Computed values

Task: estimate the a Pourbaix diagram (r2SCAN, with tabulated energies of ions and oxides) result for orthorhombic AlInLi$_{2}$ (#51) (pH: 7).
Answer: ΔG$_{pbx}$ (pH 7, 0 V) 2.53 eV per atom, atomic fraction lost to dissolution or gas evolution at pH 7 and 0 V (excluding O and H) 50 % and Pilling–Bedworth ratio for the O-containing solids formed at pH 7 and 0 V 1.6